[r2SCAN+D3(BJ)] Sn4H6Cl10Ge4 in P-1, no. 2: electron effective mass = 0.88 m_e
[LAK] CrBiO3 in Pm-3m, no. 221: largest spin moment on one atom = 2.765 μB [measured: CrBiO3 (C2/c): ordered moment = 2.55 μB (for Cr, by neutron diffraction)]
[GGA-PBEsol] Rh2FeSe6 in C2/m: mean distance from the Fe site to its 6 nearest neighbours = 2.365 Å
[rev-vdW-DF2] Ti2PdS6 in P-1: formation energy = -1.01 eV/atom
[r2SCAN+D3(BJ)] downeyite (SeO2), at 1.5 GPa: median energy of the optical transitions = 7.254 eV
[r²SCAN] Au3Ni4 in C2/m, no. 12, spins ferromagnetic: density of states within about 0.4 eV of the Fermi level = 0.989 states/eV per atom, spin polarisation near the Fermi level = -66.62 %, largest spin moment on one atom = 0.669 μB
[PBEsol+SOC] URuAl5 in P4/mmm, no. 123 (remark: not the ground state): density of states within about 0.2 eV of the Fermi level = 0.924 states/eV per atom, largest spin moment on one atom = 1.049 μB, largest orbital moment on one atom, in size = 1.215 μB
[MACE-MPA-0 (machine-learned potential)] CuTa2Sb3 in P-4m2, no. 115: bulk modulus = 146 GPa